Calculated properties

Within r2SCAN meta-GGA, Be3Zn2Te5 [R3m] is found to have a ΔEf of -0.48 eV atom⁻¹.
Within DFT (PBEsol), CaSn3Se4 [Cmmm] is found to have a ΔEf of -0.82 eV atom⁻¹.
Experimentally, In2O3 (Ia-3) has a highest zone-centre phonon of 636 cm⁻¹ (at 10 K, by Raman spectroscopy, on a single crystal). Within HSE06 hybrid DFT, In2O3 [Pbcn] (+3% biaxial strain in the (010) plane) (remark: without LO-TO splitting) is found to have an ω_max(Γ) of 589 1/cm.
WTiS2Se2 [P-6m2] was studied in HSE06+D3(BJ) (remark: without LO-TO splitting), where its ω_max(Γ) equals 442 1/cm.